According to DD-r2SCANH, monoclinic Be2Cd2ZnHgS6 (space group Cm, no. 8) has a calculated energy band gap of 2.83 eV.

According to SevenNet-l3i5 (machine-learned potential), monoclinic Sc3RbCu2O6 (space group C2/m, no. 12) has a bulk modulus K of 103 GPa.

According to r2SCAN meta-GGA, cubic NiAlAs (space group F-43m, no. 216) has a density ρ of 6.020 g cm⁻³, an average distance from each atom to its closest neighbor of 2.432 angstrom, a cell parameter a of 5.617 angstrom and an average distance from the As site to its 4 nearest neighbors of 2.432 angstrom.

At the HSE06 hybrid DFT level, tetragonal BaSr2MgAg2 (space group I4mm, no. 107) shows an electronic density of states near the Fermi level (within about 0.4 eV) of 0.730 states/eV per atom and an enthalpy of mixing ΔH_mix from the P4/mmm end members Ba3MgAg2 and Sr3MgAg2 of 3.694 meV/atom.

According to r2SCAN meta-GGA, tetragonal MnSb2 (space group I4/mcm, no. 140) has a net spin moment of 1.14 μ_B/atom.

According to HSE06+D3(BJ), trigonal HfMo3S6Te2 (space group P3m1, no. 156) has a volume per atom of 19.1 Å3/atom.

At the DFT (PBEsol) level, trigonal Zn4SSe2Te (space group P3m1, no. 156) shows a volume per atom of 22.9 Å3/atom.

At the SevenNet-0 (machine-learned potential) level, trigonal PbCdSnS3 (space group P3m1, no. 156) (biaxial ε∥ = -1.5%, (0001) plane) shows a volume per atom of 24.1 Å3/atom.

At the DFT-LDA level, tetragonal LaAlPAs (space group P-4m2, no. 115) shows an enthalpy of formation of -0.54 eV/atom.

According to LAK, tetragonal TaIr (space group P4/mmm, no. 123) (+0.5% strain applied along the [100] axis) has a volume per atom of 16.3 Å3/atom. Experiment gives unstrained TaIr (Pmma) a volume of 15.47 Å³/atom (diffraction).

According to PET-OMat-S (machine-learned potential), orthorhombic Hf2Ti2CN3 (space group Pmm2, no. 25) has an enthalpy of formation of -1.58 eV/atom.

According to r2SCAN meta-GGA, hexagonal Hf3CN2 (space group P-62m, no. 189) has a (ρλ)_c of 6.456 10⁻¹⁶ Ω m².

According to DFT-LDA, L10 CoPd has a net spin moment of 1.10 μ_B/atom. In the lab, CoPd (phase not stated) shows a saturation moment per atom of 1.16 μB.

According to HISS, tetragonal Nb3TiMo4 (space group P4/mmm, no. 123) has an electronic density of states near the Fermi level (within about 0.2 eV) of 0.775 states/eV per atom.

According to HSEsol, tetragonal Nb5Ru (space group P4/mmm, no. 123) has a min. optical phonon freq. at Γ (imag. as negative) of 85.65 1/cm.

According to HSE06 hybrid DFT, rhombohedral Cd2Zn5Te7 (space group R3m, no. 160) has a calculated energy band gap of 1.79 eV.

According to HSE06 hybrid DFT, Nb3Sc2Zn (space group P4/mmm) (remark: without LO-TO splitting) has a highest Γ-point phonon frequency of 212 1/cm.

At the r2SCAN meta-GGA level, BaSrCdAs2 (space group Cmc21) shows a CBM effective mass of 0.15 m_e.

According to TPSS, PdNiP (space group P-62m) has a calculated energy band gap of 0.00 eV.

At the MS2 level, tetragonal AlAs (space group P42/mnm, no. 136) (remark: doubtful: it includes the strain energy of another functional's geometry) shows an enthalpy of formation of -0.52 eV/atom. When AlAs (F-43m) is measured, the formation enthalpy is -27.8 kcal/mol (298 K).

According to HSE06 hybrid DFT, ZrGeO4 (space group Cmmm) (-0.8% biaxial strain in the (010) plane) has a calculated energy band gap of 3.23 eV.

According to DFT (PBEsol), monoclinic Ga2AlInN2As2 (space group Pm, no. 6) has an electronic density of states near the Fermi level (within about 0.4 eV) of 0.037 states/eV per atom, a VRH shear modulus G of 53.06 GPa, an E_Hill of 135.6 GPa, a highest zone-center phonon frequency of the computed cell of 640.0 1/cm, an enthalpy of mixing ΔH_mix from the Pmn21 end members GaAlNAs and GaInNAs of 9.665 meV/atom and a Voigt-Reuss-Hill Poisson ratio ν_VRH of 0.278.

At the DFT (PBEsol) level, orthorhombic ordered Mg0.5Zn0.5O (space group Pmn21, no. 31) (biaxial ε∥ = +0.8%, (001) plane) shows a volume per atom of 12.4 Å3/atom.

According to sX-LDA, zincblende GaSb (space group F-43m, no. 216) (biaxial ε∥ = +2.4%, (111) plane) (remark: doubtful: the gap is so narrow that the bands may be crossed or inverted) has a calculated energy band gap of 0.11 eV. When unstrained GaSb (zinc blende, F-43m) is measured, the band gap is 0.72 eV (300 K, optical absorption).